{"formula": "CsCu2Br3", "sg": "Cmcm", "case": "-1% [010] uniaxial strain", "xc": "PBE+D3(BJ)", "directional harmonic mean hole mass ⟨1/mh*⟩⁻¹ [m₀]": 1.889}
{"formula": "hexagonal Gd2O3", "case": "-4.5% [1-100] uniaxial strain", "xc": "SevenNet-0 (machine-learned potential)", "volume per atom [Å^3/atom]": 14, "measured": "unstrained Gd2O3 (Ia-3): volume 15.80 Å³/atom (293 K, diffraction)"}
{"formula": "Sr2CrTeO6", "sg": "P-1", "xc": "PBE+U", "a [Å]": 5.602, "cell parameter along the b axis [Å]": 5.602, "c [Å]": 5.805}
{"formula": "ordered Sn0.5Ge0.5Se", "case": "atomically thin sheet, +1% uniaxial strain along the shortest lattice vector", "xc": "MACE-MPA-0 (machine-learned potential)", "remark": "without LO-TO splitting", "top zone-centre optical mode [cm⁻¹]": 214}
{"formula": "Ag", "xc": "MACE-MPA-0 (machine-learned potential)", "arithmetic mean of the Voigt and Reuss shear moduli [GPa]": 26.23, "E_VRH [GPa]": 71.15, "C11 [GPa]": 100.3, "C12 [GPa]": 73.51, "C44 [GPa]": 40.98, "Poisson's ratio νH in the Hill approximation": 0.356, "measured": "shear modulus 30.3 GPa (293 K, isotropic aggregate), Young's modulus 79 GPa (polycrystal, 291 K, worked, static or longitudinal vibrations), C11 124 GPa (single crystal, 300 K), C12 94 GPa (fcc, single crystal, 300 K), C44 45.5 GPa (single crystal, 298 K), Poisson's ratio 0.37 (polycrystal, 295 K)"}
{"formula": "HfTiNbN3", "sg": "P-3m1", "case": "+3% [0001] uniaxial strain", "xc": "r2SCAN", "volume per atom [Å^3/atom]": 11}
{"formula": "Co2NiCu", "sg": "I4/mmm", "xc": "EAM (force field)", "C44 [GPa]": 105.3, "Poisson's ratio νH in the Hill approximation": 0.320, "longitudinal acoustic velocity (polycrystalline average) [km s⁻¹]": 5.411, "polycrystalline transverse sound velocity [km s⁻¹]": 2.782, "elastic Debye temperature θD [K]": 414.2}
{"formula": "V2CP MAX phase", "xc": "LAK", "E_f [eV/atom]": -0.7}
{"formula": "Pb3WO5BrCl", "sg": "Cmcm", "case": "-2% biaxial strain in the (010) plane", "xc": "PBE", "calculated energy band gap [eV]": 2.4}
{"formula": "full-Heusler Co2VSi", "case": "in the Co2FeSi lattice", "xc": "PBE", "density of states within about 0.2 eV of the Fermi energy [states/eV per atom]": 0.910, "average electron speed at the Fermi level [10⁵ m/s]": 1.984, "spin polarisation near the Fermi level [%]": 45.99, "maximum spin magnetic moment on a single atom [μ_B]": 1.034}
{"formula": "InGaSeTe", "sg": "Cm", "xc": "LDA", "remark": "doubtful: the gap is so narrow that the bands may be crossed or inverted", "calculated direct band gap [eV]": 0.264}
{"formula": "ordered Zr0.25Ti0.75O2", "sg": "P-4m2", "xc": "r2SCAN", "E_f [eV/atom]": -3.4}
{"formula": "Sn4As3", "sg": "R-3m", "case": "+2.4% [1-100] uniaxial strain", "xc": "optB88-vdW", "remark": "doubtful", "density of states within about 0.2 eV of the Fermi energy [states/eV per atom]": 0.381}
{"formula": "InBAsSb", "sg": "Pmm2", "xc": "PBEsol", "ρ [g/cm3]": 5.930, "nearest-neighbor distance averaged over all atoms [Å]": 2.278, "a [Å]": 3.367, "cell parameter along the b axis [Å]": 4.020, "c [Å]": 6.667, "average distance from the B site to its 4 nearest neighbors [Å]": 2.206}
{"formula": "RuCoNiSi6", "sg": "P3m1", "xc": "PBE", "volume per atom [Å^3/atom]": 14}
{"formula": "Cu3PTe4", "sg": "I-42m", "case": "+2% biaxial strain parallel to (100), zero out-of-plane strain", "xc": "MACE-MPA-0 (machine-learned potential)", "energy relative to the unstrained structure [meV/atom]": 6.625, "average in-plane stress (tensile positive) [GPa]": 1.939}
{"formula": "ilmenite-type ZnSnO3", "sg": "R-3", "xc": "PBEsol", "low-frequency dielectric constant": 14}
{"formula": "ordered W0.5Mo0.5N", "sg": "P3m1", "xc": "PBE", "ρ [g/cm3]": 10.76, "nearest-neighbor distance averaged over all atoms [Å]": 1.993, "a [Å]": 2.946, "c [Å]": 6.323, "average distance from the W site to its 4 nearest neighbors [Å]": 2.055}
{"formula": "MnFeC2O6", "sg": "R-3", "xc": "LDA+U", "magnetic moment [Bohr magnetons per atom]": 0.1}
{"formula": "InGa4AlAs6", "sg": "Cm", "xc": "GFN1-xTB (tight binding)", "arithmetic mean of the Voigt and Reuss shear moduli [GPa]": 26.83, "E_VRH [GPa]": 70.00}
{"formula": "Sb2VFeO6", "sg": "R3", "xc": "PBEsol", "remark": "not the ground state; doubtful", "density of states within about 0.2 eV of the Fermi energy [states/eV per atom]": 0.889, "spin polarisation near the Fermi level [%]": 9.99, "maximum spin magnetic moment on a single atom [μ_B]": 3.532}
{"formula": "Co4Cu", "sg": "Cm", "case": "-2% [100] uniaxial strain", "xc": "MEAM (force field)", "energy relative to the unstrained structure [meV/atom]": 3.317, "uniaxial normal stress (compression negative) [GPa]": -4.737}
{"formula": "Pb2HfSnO6", "sg": "Pmm2", "xc": "vdW-DF-cx", "effective mass of electrons [m₀]": 0.42}
{"formula": "Ba4AlFeNb2O12", "sg": "Amm2", "case": "+4.5% [010] uniaxial strain", "xc": "PBE", "magnetic moment [Bohr magnetons per atom]": 0.2}
{"formula": "In2GaAlSb4", "sg": "Pm", "xc": "revTPSS", "remark": "doubtful: it includes the strain energy of another functional's geometry", "E_f [eV/atom]": 0.0}
{"formula": "LiCuSi", "sg": "P-62m", "xc": "SevenNet-0 (machine-learned potential)", "C44 [GPa]": 34.98, "Poisson's ratio νH in the Hill approximation": 0.364, "longitudinal acoustic velocity (polycrystalline average) [km s⁻¹]": 5.407, "polycrystalline transverse sound velocity [km s⁻¹]": 2.501, "elastic Debye temperature θD [K]": 349.3}
{"formula": "CsCdCrF6", "sg": "Imma", "xc": "PBE+U", "maximum spin magnetic moment on a single atom [μ_B]": 2.900}
{"formula": "Ta2NbW2C5", "sg": "R-3m", "xc": "RPBE", "density of states within about 0.2 eV of the Fermi energy [states/eV per atom]": 0.323}
{"formula": "ordered PbS0.75Te0.25", "sg": "Cm", "xc": "PBEsol", "ρ [g/cm3]": 6.543, "nearest-neighbor distance averaged over all atoms [Å]": 2.836, "a [Å]": 15.56, "cell parameter along the b axis [Å]": 4.505, "c [Å]": 9.736, "interaxial angle β in the conventional cell [deg]": 128.5}
{"formula": "WMoIrPt", "sg": "Pmm2", "xc": "r2SCAN", "a [Å]": 2.757, "cell parameter along the b axis [Å]": 4.468, "c [Å]": 4.880, "ρ [g/cm3]": 18.43, "nearest-neighbor distance averaged over all atoms [Å]": 2.741}
{"formula": "TaWRu6", "sg": "P4/mmm", "xc": "PET-OMat-S (machine-learned potential)", "lowest zone-centre optic mode frequency (negative when imaginary) [cm⁻¹]": 103.1}
{"formula": "LaInGa", "sg": "P-6m2", "case": "+1.5% biaxial strain parallel to (10-10), zero out-of-plane strain", "xc": "PBEsol", "calculated energy band gap [eV]": 0.0}